Computed values

* monoclinic HfTiSe2Te2 in Pm, No. 6, ε_biax = +1.5% in the (100) plane: rVV10 volume 28 Å³ per atom
* monoclinic BeCd4Se2Te3 in Cm, No. 8: hybrid DFT (HSE06) volume 30 Å³ per atom
* Pd3AgCu2 in P-3m1: DFT (PBEsol) volume 14 Å³ per atom
* tetragonal Ir2Ni2GeSi in P4mm, No. 99: DFT (r2SCAN) volume 13 Å³ per atom
* monoclinic Cs2KInBr4 in P2/m, No. 10: PET-OMAD-S (machine-learned potential) volume 40 Å³ per atom
* tetragonal ZnIn2Se4 in P-42m, No. 111, ε_biax = +2% in the (001) plane: HISS volume 28 Å³ per atom [expt.: unstrained ZnIn2Se4 (I-4): volume = 26.60 Å³/atom (diffraction)]
* hexagonal InAl3Se4 in P63mc, No. 186: rVV10 volume 27 Å³ per atom
* trigonal TaMoCN in P-3m1, No. 164: rSCAN volume 11 Å³ per atom
* In4Al4NAs7 in R3m: GAM volume 25 Å³ per atom
* tetragonal SrRuO3 in I4/mcm, No. 140, ε_biax = -1% in the (110) plane: DFT (PBEsol) volume 12 Å³ per atom [expt.: unstrained SrRuO3 (Pnma): volume = 12.08 Å³/atom (diffraction)]
* monoclinic CaSnSe2 in C2/m, No. 12: MS-PBEl volume 27 Å³ per atom
* hexagonal Mg3ZnO4 in P-6m2, No. 187: PET-MAD-S 1.6 (machine-learned potential) volume 11 Å³ per atom